In experiments on ScAs (Fm-3m) at ambient pressure, the volume is 20.39 Å³/atom (diffraction). rock salt ScAs (Fm3̄m, cubic) (P = 5 GPa) was studied in PBE, where its volume per atom equals 20 Å³ per atom. rock-salt MgS (Fm-3m) (at 5 GPa) was studied in PW91, where its calculated band gap equals 2.9 eV. C15 ZrMo₂ (Fd3̄m, cubic) (P = 5 GPa) was studied in r2SCAN, where its electron-phonon interaction constant lambda equals 0.292 and its electron mean free path (EMFP) at 300 K equals 10.09 nm. Within LDA, BaPd₂P₂ (I4/mmm, tetragonal) is found to have a formation enthalpy of -0.8 eV per atom. Within PBE+D3(BJ), GaBNAs (P6̄m2, hexagonal) (+1% (0001) biaxial strain) is found to have a c44 of 8.98 GPa, a strain energy of 4.600 meV/atom and a Poisson's ratio (Hill) of 0.232. NbSiC₂ (P4̄m2, tetragonal) was studied in PBEsol, where its Debye temperature derived from elastic moduli equals 445.0 K. Within PBE+D3, rock-salt SrTe (Fm-3m) is found to have a volume per atom of 37 Å³ per atom. Within PET-OMat-S (machine-learned potential), CdCuP (P6₃/mmc, hexagonal) is found to have a minimum optical phonon frequency ω_min at the Γ point (imaginary modes negative) of -53.32 cm⁻¹. In experiments on CdTe (F-43m), the formation enthalpy is -102 kJ/mol, or -0.528 eV/atom (293 K). Within BLYP, CdTe (P6₃/mmc, hexagonal) is found to have a formation enthalpy of -0.3 eV per atom. Experiment gives Cu2O (Pn-3m) at ambient pressure a volume of 12.96 Å³/atom (diffraction). Within rigid-ion Morse (force field), cuprite Cu₂O (P = 4 GPa) is found to have a volume per atom of 13 Å³ per atom. alpha-GeTe (R3m) (-2% biaxial strain in the (0001) plane) was studied in r2SCAN, where its strain perpendicular to the (0001) plane equals 2.645 %. Experiment gives SiC (3C (β), F-43m) at ambient pressure a Poisson's ratio of 0.14. Experiment gives SiC (3C, F-43m) at ambient pressure a Debye temperature of 1200 K (300 K). Experiment gives SiC (cubic, F-43m) at ambient pressure a longitudinal speed of sound of 11.2 km/s. Experiment gives SiC (phase not stated) at ambient pressure a transverse speed of sound of 7.74 km/s (ceramic, SiC-B grade, density 3.23 g/cm3). Within PBEsol, zinc blende SiC (P = 10 GPa) is found to have a Poisson's ratio (Hill) of 0.198, a vL (polycrystal) of 12.44 km/s, a vt (polycrystal) of 7.629 km/s and a Debye temperature derived from elastic moduli of 1167 K. Within MACE-MPA-0 (machine-learned potential), WNbMo₂ (P2/m, monoclinic) (remark: without LO-TO splitting) is found to have a top zone-centre optical mode of 239 cm⁻¹. As measured, La2O3 (Ia-3) at ambient pressure has a volume of 18.62 Å³/atom (diffraction). hexagonal La₂O₃ (P3̄m1, trigonal) (P = 6 GPa) was studied in PBEsol, where its volume per atom equals 15 Å³ per atom. As measured, NaF (Fm-3m) has a Poisson's ratio of 0.24 (single crystal, 300 K, isotropic average of handbook single-crystal elastic constants), a longitudinal speed of sound of 5.67 km/s (298 K), a transverse speed of sound of 3.34 km/s (rock salt, polycrystal) and a Debye temperature of 491 K. rock-salt NaF (Fm-3m) was studied in PBE, where its Poisson's ratio (Hill) equals 0.231, its vL (polycrystal) equals 5.622 km/s, its vt (polycrystal) equals 3.323 km/s and its Debye temperature derived from elastic moduli equals 464.7 K. Within PBEsol, ZrVC (R3m, rhombohedral) is found to have a Debye temperature derived from elastic moduli of 433.8 K. Within LAK, Mo3Al (Immm) is found to have a near-Fermi-level density of states (DOS, window half-width ≈ 0.2 eV) of 0.686 states/eV per atom and an average Fermi velocity of 4.028 10⁵ m/s. BeTe (F4̄3m, cubic) (+2.4% (110) biaxial strain) was studied in PBEsol, where its volume per atom equals 23 Å³ per atom. Within PET-OMAD-S (machine-learned potential), In₄Sb₃P (P4̄3m, cubic) is found to have a vL (polycrystal) of 3.641 km/s, a vt (polycrystal) of 1.884 km/s and a Debye temperature derived from elastic moduli of 197.6 K. In the lab, CsF (rocksalt, Fm-3m) at ambient pressure shows a band gap of 9.9 eV. Within HSE06@PBE, rock salt CsF (P = 2 GPa) is found to have a calculated band gap of 7.6 eV. In₂AlAs₂Sb (I4̄m2, tetragonal) was studied in PBEsol, where its formation enthalpy equals -0.2 eV per atom. Experiment gives SrSi2 (SrSi2 type, P4332) a bulk modulus of 50.3 GPa. Within PET-OMAD-S (machine-learned potential), α-ThSi2-type SrSi₂ is found to have a bulk modulus B of 55 GPa. As measured, AlPO4 (hexagonal, P3121) has a formation enthalpy of -1734 kJ/mol (298.15 K). Within AM05, AlPO₄ (I4̄, tetragonal) (remark: doubtful: it includes the strain energy of another functional's geometry) is found to have a formation enthalpy of -2.6 eV per atom. Within PET-OMat-S (machine-learned potential), Li₃Cu (Pm3̄m, cubic) is found to have a bulk modulus B of 21 GPa.